First-principles data

orthorhombic Ge2 K1 N3 (#36)
functional: HSE06
calculated band gap Eg: 3.29 eV

Sr4Mo3O10 (I4/mmm)
functional: HSE06
calculated band gap Eg: 0.00 eV

Be2SnGeSb4 (I-4)
functional: HSE06
calculated band gap Eg: 0.55 eV

tetragonal Cl5 Cs2 Ni1 (#123)
functional: HSE06
calculated band gap Eg: 1.80 eV

orthorhombic O8 Sr2 Ti3 (#35)
functional: HSE06
calculated band gap Eg: 3.32 eV

KTlSe (P21/m)
functional: HSE06
calculated band gap Eg: 2.04 eV

tetragonal Ca1 Ga2 Ge1 N4 (#121)
functional: HSE06
calculated band gap Eg: 2.88 eV

orthorhombic indium titanate (#62)
functional: DD-r²SCANH with spin-orbit coupling
calculated band gap Eg: 4.37 eV

Zn5SeS4 (I-4)
functional: HSE06
calculated band gap Eg: 3.21 eV

1T-hafnium(IV) sulfide
functional: HSE06
calculated band gap Eg: 1.86 eV
lab value: band gap 1.96 eV (indirect)

delafossite CuScO2 (R-3m)
functional: DD-RSH-CAM with spin-orbit coupling
calculated band gap Eg: 4.59 eV
lab value: optical gap 3.88 eV (3-layer polytype, powder, UV-vis absorption spectra)

hexagonal Ba1 C6 (#194)
functional: r2SCAN
calculated band gap Eg: 0.00 eV
lab value: band gap 0 eV (a metal, no gap)